r2SCAN run on hexagonal BaFe4O7 (space group #176), +0.75% uniaxial strain parallel to [1-100] (remark: not the ground state) finished: largest spin moment on one atom = 4.105 μB, energy relative to the unstrained cell = 0.305 meV/atom, uniaxial stress, positive in tension = 0.924 GPa
SCAN run on hexagonal KTiCl3 (space group #194) finished: density of states within about 0.2 eV of the Fermi level = 0.392 states/eV per atom, spin polarisation near the Fermi level = 85.35 %, largest spin moment on one atom = 0.954 μB
r2SCAN+D3(BJ) run on tetragonal BiOBr (space group P4/nmm) finished: mean electron mass = 0.37 electron masses
HSE06 run on tetragonal CaHfPb2O6 (space group #99) finished: energy of formation = -2.1 eV per atom
PBEsol run on Ni2Si (space group Fm-3m) finished: volume = 12 Å³ per atom [measured: Ni2Si (P63/mmc): volume 10.51 Å³/atom (diffraction)]
OFR2 run on tetragonal SrLa2S2F4 (space group #139) finished: mean electron mass = 0.57 electron masses
PBEsol run on hexagonal Zr6PtSe2 (space group #189) finished: energy of formation = -0.9 eV per atom
PBEsol+DMFT run on tetragonal MoCrPt6 (space group #123), biaxially strained by +3% in the (100) plane, cell otherwise fixed finished: largest lasting moment of a d shell in the paramagnet = 4.140 μB, largest instantaneous moment of a d shell = 4.258 μB
vdW-DF2 run on tetragonal LuNb2Al4 (space group #139), ε_biax = +2% in the (001) plane finished: density of states within about 0.2 eV of the Fermi level = 0.540 states/eV per atom, energy relative to the unstrained cell = 10.57 meV/atom, mean in-plane stress, positive in tension = 4.194 GPa
RPA@r2SCAN run on rhombohedral HgAsP (space group #160) (remark: doubtful: it includes the strain energy of another functional's geometry) finished: energy of formation = 0.0 eV per atom
RPA@r2SCAN run on tetragonal RuCuZn2 (space group #123) finished: energy relative to the Fm-3m order = 18.65 meV/atom
r2SCAN run on hexagonal CaLiBi (space group #194) finished: calculated band gap = 0.6 eV
PBEsol run on rock-salt zinc monosulfide (space group #225), ε_biax = -2.4% in the (001) plane finished: volume = 15 Å³ per atom [measured: unstrained ZnS (16-layer polytype, P63mc): volume 19.78 Å³/atom (diffraction)]
r2SCAN run on monoclinic neptunium disilicide (space group #15) (remark: doubtful: the cell isn't fully relaxed) finished: volume = 19 Å³ per atom
rev-vdW-DF2 run on trigonal TiSnPtS6 (space group #156), biaxially strained by +1.6% in the (0001) plane, cell otherwise fixed (remark: doubtful: the gap is so narrow that the bands may be inverted) finished: hole mass (harmonic mean over directions) = 1.292 m_e
PBEsol+SOC run on ScMn2 (space group Fd-3m) finished: largest orbital moment on one atom, in size = 0.005 μB
DD-RSH-CAM run on orthorhombic elemental nitrogen (space group #71) finished: calculated smallest direct gap = 15.12 eV [measured: N2 (Pa-3): optical gap 8.5 eV (film, 6 K, VUV absorption)]
PBEsol run on GaBNAs (space group Pmm2) finished: density of states within about 0.2 eV of the Fermi level = 0.346 states/eV per atom, mean Fermi velocity = 5.927 10⁵ m/s
rev-vdW-DF2 run on SnPt3S8 (space group C2/m), -1.2% biaxial strain in the (100) plane finished: volume = 20 Å³ per atom
PET-OMat-S (machine-learned potential) run on Co4InNi (space group P-6m2) finished: energy of formation = 0.3 eV per atom
PBEsol run on tetragonal Pt4CuZn3 (space group #139), ε_biax = -1.5% in the (110) plane finished: density of states within about 0.2 eV of the Fermi level = 0.267 states/eV per atom, energy relative to the unstrained cell = 6.635 meV/atom, mean in-plane stress, positive in tension = -5.021 GPa
r2SCAN run on LiScTi2O6 (space group R3) finished: mean electron mass = 1.66 electron masses
rVV10 run on orthorhombic TiNb2WSe8 (space group #25) (remark: doubtful) finished: net moment = 0.1 μB per atom
PBEsol run on orthorhombic VRhCoPd (space group #47) (remark: doubtful) finished: orbital moment of the most magnetic element = 0.052 μB